Simulation summary

Calculations on Ti$_{5}$Mo$_{3}$ in P4/mmm, No. 123 (-2.25% axial strain along [001] at fixed cross-section) with PBEsol yield a density of electronic states g(E) within roughly 0.2 eV on either side of the Fermi level of 1.548 states/eV per atom, a strain energy of 4.962 meV per atom and a σ$_{uniaxial}$ (tensile > 0) of -4.673 GPa. With SCAN, we obtain for KInCl$_{3}$ in R$\bar{3}$, No. 148 an average volume per atom of 30.7 A^3/atom. Calculations on Na$_{2}$SrO$_{2}$ in P$\bar{3}$m1, No. 164 with MACE-MPA-0 (machine-learned potential) yield a polycrystalline shear modulus in the Voigt-Reuss-Hill approximation of 41.31 GPa, an aggregate Young's modulus Y (VRH) of 102.3 GPa, an elastic modulus C$_{11}$ of 121.7 GPa, an elastic modulus C$_{12}$ of 38.70 GPa, an elastic modulus C$_{13}$ of 40.07 GPa and an elastic modulus C$_{33}$ of 105.7 GPa. With r2SCAN, we obtain for NbW$_{2}$Mo$_{4}$ in I4mm, No. 107 an average volume per atom of 16.1 A^3/atom. With AM05, we obtain for tetragonal SnTiO$_{3}$ an enthalpy of formation of -2.33 eV atom⁻¹. With HSE06, we obtain for Mg$_{2}$CuGaSe$_{4}$ in I$\bar{4}$, No. 82 (6 GPa) an a-axis length of 5.621 Å, a c of 11.21 Å, a mass density of 4.668 g/cm3, a mean nearest-neighbour (NN) spacing of 2.402 Å, a minimum first-shell coordination distance d$_{min}$ of Mg of 2.485 Å and a longest Mg bond length in the first coordination shell of 2.502 Å. Calculations on MnRhNiGa in Pmmm, No. 47 with LDA yield an elastic Debye temperature θ$_{D}$ of 419.8 K. Calculations on VC in P6$_{3}$/mmc, No. 194 (initial structure: wurtzite) with vdW-DF yield an average volume per atom of 11.0 A^3/atom. In experiments on VC (Fm-3m), the volume is 9.14 Å³/atom (diffraction). With SCAN, we obtain for K$_{4}$ThSe$_{4}$ in C2/m, No. 12 (remark: doubtful: it includes the strain energy of another functional's geometry) an enthalpy of formation of -1.58 eV atom⁻¹. Calculations on Ba$_{2}$MnZnO$_{2}$SeS in P3m1, No. 156 (ferromagnetic (0001) sheets with alternating magnetization) with GW (G₀W₀@r2SCAN) yield a calculated smallest direct gap of 1.943 eV. With r2SCAN, we obtain for Pb$_{2}$H$_{3}$Cl in P$\bar{3}$m1, No. 164 an average volume per atom of 16.9 A^3/atom. Calculations on Mg$_{2}$Zn$_{2}$CdSe$_{4}$Te in Cm, No. 8 (ordered R3m structure with 40% unlike-atom pairs) with PET-OMAD-S (machine-learned potential) yield an E − E(Cm order, 47% unlike pairs) of 5.158 meV per atom. With HSE06, we obtain for rhombohedral Ba$_{2}$BiTaO$_{6}$ (applied [1$\bar{1}$00]–[0001] shear of +1.2%) a mean nearest-neighbour (NN) spacing of 2.167 Å, a minimum first-shell coordination distance d$_{min}$ of Ba of 2.690 Å and a longest Ba bond length in the first coordination shell of 2.771 Å. With optB86b-vdW, we obtain for In3SnBi in P21/m (remark: doubtful: it includes the strain energy of another functional's geometry) an enthalpy of formation of 0.00 eV atom⁻¹. With r2SCAN, we obtain for AgIn$_{4}$ in R$\bar{3}$m, No. 166 a mass density of 7.829 g/cm3, a mean nearest-neighbour (NN) spacing of 3.094 Å, an a-axis length of 3.286 Å, a c of 38.59 Å and an avg. NN distance at the In site (12 neighbors) of 3.272 Å. With PBEsol, we obtain for BaScP$_{2}$O$_{8}$ in P$\bar{3}$m1, No. 164 a density of electronic states g(E) within roughly 0.4 eV on either side of the Fermi level of 0.659 states/eV per atom. Calculations on TaPt$_{2}$S$_{2}$Se$_{4}$ in P3m1, No. 156 ([11$\bar{2}$0] axis strained uniaxially by +2%) with r2SCAN+D3(BJ) yield an a-axis length of 3.594 Å, a c of 16.93 Å, a mass density of 8.236 g/cm3, a mean nearest-neighbour (NN) spacing of 2.483 Å, a minimum first-shell coordination distance d$_{min}$ of Pt of 2.404 Å and a longest Pt bond length in the first coordination shell of 2.496 Å. Calculations on SnGe$_{2}$SiSe$_{8}$ in P$\bar{4}$, No. 81 with PBEsol yield an average volume per atom of 27.5 A^3/atom. Calculations on K2SnAs2 in Ibam with PBEsol+D3 yield a calculated E$_{g}$ of 0.81 eV. Calculations on MgHg$_{2}$ZnTe$_{4}$ in P$\bar{4}$m2, No. 115 with WC yield a calculated E$_{g}$ of 0.45 eV. With MACE-MPA-0 (machine-learned potential), we obtain for USn in P6$_{3}$/mmc, No. 194 an enthalpy of formation of 0.30 eV atom⁻¹. Calculations on CaMg$_{2}$MnSe$_{4}$ in Fmmm, No. 69 with HSE06 yield a net magnetization of 0.00 Bohr magnetons per atom. Calculations on VAu$_{2}$ in C2/m, No. 12 with PBEsol yield an average volume per atom of 15.7 A^3/atom. When VAu2 (Cmcm) is measured, the volume is 15.93 Å³/atom (diffraction). Calculations on FeAlSn in I4mm, No. 107 with r2SCAN yield a density of electronic states g(E) within roughly 0.2 eV on either side of the Fermi level of 0.168 states/eV per atom, an avg. Fermi velocity v$_{F}$ of 6.693 10⁵ m/s, a spin polarization around the Fermi energy of 95.94 %, a polycrystalline shear modulus in the Voigt-Reuss-Hill approximation of 60.31 GPa, an aggregate Young's modulus Y (VRH) of 155.8 GPa and an elastic modulus C$_{11}$ of 174.4 GPa.